Calculated properties

According to PET-OMAD-S (machine-learned potential), Ti4Zr3N7 [C2/m, #12] has a volume of 10.4 Å3/atom.
At the PBE+rVV10L level, WSeTe [P3m1, #156] shows a theoretical energy gap of 0.39 eV.
According to GFN1-xTB (tight binding), Ni3CoSi8 [P4/mmm, #123] (+2% (001) biaxial strain) has a volume of 14.7 Å3/atom.
According to GGA-PBE, Hg2K [Imma, #74] (+2.4% strain along [100], no Poisson relaxation) has a DOS near E_F (about ±0.2 eV) of 0.520 states/eV per atom, an E_strain of 1.217 meV/atom and a uniaxial stress (+ tensile, − compressive) of 0.475 GPa.
According to GGA-PBE, Cr3GeN [R-3m, #166] has a ρ of 7.085 g/cc, a mean nearest-neighbour (NN) spacing of 2.080 Å, a cell parameter a of 5.461 Å, a unit cell dimension c of 6.606 Å and an average of the 12 shortest interatomic distances from the Ge site of 2.719 Å.
At the GGA-PBE level, GaYAs2 [P3m1] shows a ρ of 4.396 g/cc, a mean nearest-neighbour (NN) spacing of 2.580 Å, a cell parameter a of 4.291 Å, a unit cell dimension c of 7.307 Å and an average of the 4 shortest interatomic distances from the As site of 2.670 Å.
According to GGA-PBE, diamond cubic Sn has a DOS near E_F (about ±0.2 eV) of 0.089 states/eV per atom, a G_H of 20.33 GPa, an isotropic Young's modulus in the Voigt–Reuss–Hill (VRH) scheme of 51.24 GPa, an elastic constant C11 of 54.65 GPa, an elastic constant C12 of 26.15 GPa and an elastic constant C44 of 25.79 GPa. In the lab, it shows a C11 of 69 GPa (cubic, single crystal), a C12 of 29.3 GPa (inelastic neutron scattering) and a C44 of 36.2 GPa (semiconducting form). In the lab, Sn (tetragonal (white tin), I41/amd) shows a Young's modulus of 53 GPa. In the lab, Sn (β, I41/amd) shows a shear modulus of 18.4 GPa (293 K).
According to DFT-LDA, Pb3C2Ge [P6_3mc, #186] (remark: doubtful: it includes the strain energy of another functional's geometry) has a formation enthalpy of 1.22 eV per atom.
According to r2SCAN meta-GGA, Zr5HfC3N3 [Cm, #8] has an average of the 6 shortest interatomic distances from the Zr site of 2.321 Å.
According to r2SCAN meta-GGA, FeB-type TiSi (+3% (001) biaxial strain, out-of-plane dimension fixed) has a DOS near E_F (about ±0.2 eV) of 0.286 states/eV per atom.
According to DFT-LDA, Hf5N5O2 [C2/m, #12] has a DOS near E_F (about ±0.4 eV) of 0.125 states/eV per atom.
According to GGA-PBE, ZrSi6C5Ge2 [R3m, #160] (remark: doubtful: it includes the strain energy of another functional's geometry) has a formation enthalpy of 0.12 eV per atom.
At the GGA-PBEsol level, ordered Hf0.6Zr0.4O2 [R-3m, #166] shows a theoretical min. direct gap of 3.642 eV.
According to DFT-LDA, In4Ag3 [I4/mmm, #139] (-3% (001) biaxial strain) has a DOS near E_F (about ±0.2 eV) of 0.325 states/eV per atom, an E_strain of 11.93 meV/atom and an avg. in-plane stress (+ = tension) of -3.289 GPa.
According to GGA-PBE, Co12Sc2P7 [P-6, #174] has a net magnetic moment μ of 0.23 Bohr magnetons per atom.
At the GGA-PBE level, ReMoW2Te8 [Pm, #6] (-1.6% uniaxial deformation along [100]) shows a DOS near E_F (about ±0.4 eV) of 0.351 states/eV per atom.
According to GGA-PBEsol, TaNBr [P3m1, #156] (under an applied pressure of 4.5 GPa) has a DOS near E_F (about ±0.4 eV) of 0.399 states/eV per atom.
According to MACE-MPA-0 (machine-learned potential), SnHfSiO6 [P2221] (P2221 order with 0% unlike pairs) has an E − E(P2 ordering) of 5.964 meV/atom.
According to GGA-PBE, SnCoN2 [P3m1, #156] has a net magnetic moment μ of 0.46 Bohr magnetons per atom.
According to AM05, rock-salt ZrN (remark: without LO-TO splitting) has a highest optical phonon frequency at Γ of 498 cm⁻¹.
At the PBE+D4 level, BAlAsSb [P3m1, #156] shows a formation enthalpy of 0.09 eV per atom.
According to GGA-PBEsol, ScAlN2 [I-42d] has a formation enthalpy of -1.50 eV per atom.
According to GGA-PBE, MoHf2CN2 [P3m1, #156] has a theoretical energy gap of 0.00 eV.
At the GGA-PBE level, CuCo [Pm-3m, #221] (remark: doubtful: it includes the strain energy of another functional's geometry) shows an energy per atom referenced to the Cm structure of 136.6 meV/atom.
At the PET-OMat-S+D3(BJ) (machine-learned potential) level, RuVSb [F-43m, #216] (at the lattice parameters of NbRuSb) shows a B_0 of 91 GPa.
At the GGA-PBEsol level, NbMoSi2 [R-3m, #166] (at the lattice parameters of TaNbSi2) shows a DOS near E_F (about ±0.2 eV) of 0.927 states/eV per atom and a mean Fermi speed of 3.767 10⁵ m/s.
At the GGA-PBEsol level, CrTiC2 [R-3m, #166] (-1.2% uniaxial deformation along [0001]) shows a minimum optical phonon frequency ω_min at the Γ point (imaginary modes negative) of 186.0 cm⁻¹.
According to r2SCAN meta-GGA, Y2GeSiO7 [Cm, #8] (+2% (001) biaxial strain) has a theoretical min. direct gap of 4.955 eV.
According to SevenNet-0 (machine-learned potential), ordered Ge0.5Sn0.25Si0.25O2 [Pmmm, #47] has a B_0 of 216 GPa.
At the PET-OMat-S (machine-learned potential) level, NiAg2Cu4 [I4mm] shows a B_0 of 126 GPa.
According to GGA-PBEsol, ordered LiGaSe1.5S0.5 [Cm, #8] (+2% (001) biaxial strain) has a cell parameter a of 13.65 Å, a b-axis length of 4.007 Å, a unit cell dimension c of 6.680 Å, a ρ of 3.911 g/cc, a mean nearest-neighbour (NN) spacing of 2.353 Å and a smallest first-neighbour distance of gallium of 2.277 Å.
According to r2SCAN meta-GGA, HgNdMgNa [F-43m, #216] (-1% uniaxial deformation along [001]) (remark: not the ground state) has a volume of 27.6 Å3/atom.